At the GFN1-xTB (tight binding) level, Ti$_{4}$VC$_{5}$ in R-3m (remark: without LO-TO splitting) shows a highest Γ-point phonon frequency of 618 cm-1.
According to MACE-MPA-0 (machine-learned potential), RhNiAl$_{2}$ in P4/mmm (remark: without LO-TO splitting) has a highest Γ-point phonon frequency of 367 cm-1.
At the r²SCAN level, K2Na3Br5 in I4/mmm (remark: without LO-TO splitting) shows a highest Γ-point phonon frequency of 197 cm-1.
According to PET-OMat-S (machine-learned potential), In$_{2}$Al$_{3}$P$_{5}$ in R3m (remark: without LO-TO splitting) has a highest Γ-point phonon frequency of 454 cm-1.
At the MACE-MPA-0 (machine-learned potential) level, BaLa$_{2}$HfO$_{6}$ in R32 (remark: without LO-TO splitting) shows a highest Γ-point phonon frequency of 666 cm-1.
At the GGA-PBE level, MgZnO$_{2}$ in P3m1 (remark: without LO-TO splitting) shows a highest Γ-point phonon frequency of 516 cm-1.
According to PET-OMat-S+D3(BJ) (machine-learned potential), GaAlAsSb in R3m (+2.25% [0001]/[1-100] shear strain) (remark: without LO-TO splitting) has a highest Γ-point phonon frequency of 362 cm-1.
At the DFT-LDA level, Mg2ZnO3 in I4/mmm (+1.6% uniaxial strain along [100]) (remark: without LO-TO splitting) shows a highest Γ-point phonon frequency of 574 cm-1.
According to SevenNet-l3i5 (machine-learned potential), TiVMn$_{2}$B$_{2}$ in Fmm2 (remark: without LO-TO splitting) has a highest Γ-point phonon frequency of 742 cm-1.
According to MEAM (force field), Co$_{5}$Cu$_{3}$ in Fmm2 (remark: without LO-TO splitting) has a highest Γ-point phonon frequency of 252 cm-1.
At the PBE+D3(BJ) level, Sn$_{3}$ZnO$_{4}$ in Pmm2 (-1.5% isotropic strain within the (001) plane) (remark: without LO-TO splitting) shows a highest Γ-point phonon frequency of 562 cm-1.
According to MACE-MPA-0 (machine-learned potential), CuTaRuCo$_{5}$ in Pmm2 (remark: without LO-TO splitting) has a highest Γ-point phonon frequency of 229 cm-1.
According to Stillinger-Weber (force field), HgZn$_{3}$Te$_{4}$ in Cm (remark: without LO-TO splitting) has a highest Γ-point phonon frequency of 272 cm-1.
At the MACE-MPA-0+D3(BJ) (machine-learned potential) level, Cs$_{2}$ZnS$_{2}$O$_{6}$ in R-3m (remark: without LO-TO splitting) shows a highest Γ-point phonon frequency of 848 cm-1.
At the PET-OMat-S+D3(BJ) (machine-learned potential) level, TiZrS$_{2}$Se$_{2}$ in P3m1 (remark: without LO-TO splitting) shows a highest Γ-point phonon frequency of 338 cm-1.
According to GGA-PBEsol, LuAgS$_{2}$ in I4$_{1}$/amd (-0.8% isotropic strain within the (100) plane) (remark: without LO-TO splitting) has a highest Γ-point phonon frequency of 309 cm-1.
At the EAM (force field) level, Co$_{2}$AlCu in P-6m2 (remark: without LO-TO splitting) shows a highest Γ-point phonon frequency of 320 cm-1.
According to DFT-LDA, MgAg$_{2}$ in Immm (-1.5% [001] uniaxial strain) (remark: without LO-TO splitting) has a highest Γ-point phonon frequency of 244 cm-1.
According to PET-OMat-S (machine-learned potential), fluorite-type PtAl2 in Fm-3m (remark: without LO-TO splitting) has a highest Γ-point phonon frequency of 269 cm-1.
According to GGA-PBE, full-Heusler Co$_{2}$FeSi (remark: without LO-TO splitting) has a highest Γ-point phonon frequency of 313 cm-1.
According to PET-MAD-S 1.6 (machine-learned potential), CsKClI in R3m (remark: without LO-TO splitting) has a highest Γ-point phonon frequency of 129 cm-1.
According to GGA-PBE, rhombohedral Sb in R-3m (-1% isotropic strain within the (0001) plane) (remark: without LO-TO splitting) has a highest Γ-point phonon frequency of 154 cm-1. When unstrained Sb (A7 (Sb-I), R-3m) is measured, the highest zone-centre phonon is 149.8 cm⁻¹ (300 K, Raman spectroscopy).
According to PBE+D3, cubic K$_{3}$Sb in Fm-3m (at 4 gigapascals) (remark: without LO-TO splitting) has a highest Γ-point phonon frequency of 145 cm-1.
According to bond-order (force field), CdZnTe$_{2}$ in P3m1 (-1.5% isotropic strain within the (0001) plane) (remark: without LO-TO splitting) has a highest Γ-point phonon frequency of 230 cm-1.
At the PET-OMat-S (machine-learned potential) level, LiCaGaP$_{2}$ in I-4m2 (remark: without LO-TO splitting) shows a highest Γ-point phonon frequency of 445 cm-1.
According to MACE-MPA-0+D3(BJ) (machine-learned potential), KYSn2O6 in Amm2 (remark: without LO-TO splitting) has a highest Γ-point phonon frequency of 755 cm-1.
According to GGA-PBEsol, LiPt$_{2}$S$_{3}$ in R-3m (remark: without LO-TO splitting) has a highest Γ-point phonon frequency of 356 cm-1.
According to vdW-DF-cx, BaCaHf$_{2}$O$_{6}$ in Amm2 (remark: without LO-TO splitting) has a highest Γ-point phonon frequency of 798 cm-1.
According to GGA-PBE, Ta$_{2}$WN$_{3}$ in P-62m (remark: without LO-TO splitting) has a highest Γ-point phonon frequency of 652 cm-1.
At the rigid-ion Morse (force field) level, Mg$_{3}$ZnO$_{4}$ in Cmmm (-3% isotropic strain within the (001) plane) (remark: without LO-TO splitting) shows a highest Γ-point phonon frequency of 746 cm-1.
At the PET-MAD-S 1.6 (machine-learned potential) level, CuS in P42/mmc (at 5 GPa) (remark: without LO-TO splitting) shows a highest Γ-point phonon frequency of 390 cm-1. As measured, CuS (hexagonal, P63/mmc) has a highest zone-centre phonon of 474 cm⁻¹ (film, Raman spectroscopy).
At the PET-OMat-S (machine-learned potential) level, MgCuO2 in P-6m2 (remark: without LO-TO splitting) shows a highest Γ-point phonon frequency of 545 cm-1.